[LDA] GaNaS₂ (space group No. 140): calculated band gap = 2.3 eV
[HSE] Pd₃Mn (space group No. 221), lattice parameters set to MnNi₃ values: calculated band gap = 0.0 eV
[AM05+SOC] Sc2HfIn3 (space group P4/mmm): calculated band gap = 0.0 eV
[r²SCAN] Cs₂I₂S₅O (space group No. 8): calculated band gap = 1.4 eV
[DD-r²SCANH] PbGe₂Te₃ (space group No. 8), +2% biaxial strain parallel to (001): calculated band gap = 0.8 eV
[MS2] A15 tungsten, -1.2% biaxial strain parallel to (110): calculated band gap = 0.0 eV [experiment: unstrained W (β, Pm-3n): band gap 0 eV (a metal, no gap)]
[PBEsol+DMFT] MnGe4 (space group Im-3m): calculated band gap = 0.0 eV
[SCAN] TiZrSi (space group No. 139): calculated band gap = 0.0 eV
[RS-DDH] alpha-carbon monoxide: calculated band gap = 12.1 eV
[TASK] Sn₂CdI₆ (space group No. 12), +0.5% axial strain in the [100] direction: calculated band gap = 2.5 eV
[GGA-PBEsol] AuCa₂B (space group No. 160): calculated band gap = 0.0 eV
[HSE] InGaAl2N4 (space group R3m): calculated band gap = 2.2 eV
[r²SCAN] Sn₂AgAs₃ (space group No. 9): calculated band gap = 0.0 eV
[r²SCAN] FeO (space group Cmc21), on the lattice of MnO: calculated band gap = 0.2 eV
[r²SCAN] Y₄MgSe₇ (space group No. 8): calculated band gap = 1.0 eV
[OFR2] Ga₄ZrLu₃La₂ (space group No. 21): calculated band gap = 0.0 eV
[LDA] ScOI (scandium oxyiodide) (space group No. 12): calculated band gap = 1.8 eV
[HSE] ordered AlP₀.₂₅As₀.₇₅ (space group No. 25): calculated band gap = 2.0 eV
[HSE] ZnSiF6 (space group R-3): calculated band gap = 8.4 eV
[HSE] CdZn₂MgTe₂Se₂ (space group No. 6): calculated band gap = 1.5 eV
[MN12-SX] Zn₂YGe (space group No. 123), +2.4% biaxial strain parallel to (001): calculated band gap = 0.0 eV
[HSE] AuBa₂P (space group No. 225), -1.5% biaxial strain parallel to (111): calculated band gap = 0.9 eV
[HSE12s] CoPtO₂ delafossite: calculated band gap = 0.0 eV [experiment: band gap 0 eV (delafossite 3R, metallic, no gap)]
[GGA-PBEsol] BaSi2 (space group P4332), +0.5% uniaxial strain along [001]: calculated band gap = 0.0 eV [experiment: unstrained BaSi2 (orthorhombic): band gap 1.3 eV (polycrystal, resistivity vs temperature)]